Computed values

Q: What does PET-OMAD-S (machine-learned potential) give for CdSnSSe (space group R3m)?
A: The mean atomic volume is 23.0 Å³/atom.

Task: estimate the PBE+U result for ScSbNi2O6 (space group R3).
Answer: mean atomic volume 11.2 Å³/atom

Task: estimate the DFT (PBEsol) result for InGa3N4 (space group P3m1).
Answer: mean atomic volume 12.3 Å³/atom

Task: estimate the DFT (PBE) result for ordered Ge0.2Si0.8 (space group R3m).
Answer: mean atomic volume 21.0 Å³/atom

Task: estimate the DFT (PBEsol) result for Cd6S5Se (space group Cm) (+2% biaxial strain in the (001) plane).
Answer: mean atomic volume 25.7 Å³/atom

Q: What does r2SCAN meta-GGA give for Sr2AlNbO6 (strontium aluminum niobium oxide) (space group P4/mmm)?
A: The mean atomic volume is 12.0 Å³/atom.

As measured, unstrained TeO2 (P212121) has a volume of 15.23 Å³/atom (diffraction).
Q: What does DFT (PBE) give for gamma-TeO2 (+2.4% uniaxial strain along [100])?
A: The mean atomic volume is 17.2 Å³/atom.

Q: What does BLYP give for Al3Ga3P4As2 (space group Pmm2)?
A: The mean atomic volume is 23.1 Å³/atom.

Task: estimate the DFT (PBEsol) result for ReNiGe (rhenium nickel germanide) (space group F-43m).
Answer: mean atomic volume 14.5 Å³/atom

Task: estimate the DFT-LDA result for ordered In0.25Ga0.5Al0.25Sb (space group Pmm2).
Answer: mean atomic volume 29.7 Å³/atom

Task: estimate the PET-MAD-S 1.6 (machine-learned potential) result for Cd2Li4CS2 (space group P4/mmm).
Answer: mean atomic volume 15.6 Å³/atom

Q: What does SevenNet-0 (machine-learned potential) give for FeCoNi2 (space group F-43m) (at 9 GPa)?
A: The mean atomic volume is 10.3 Å³/atom.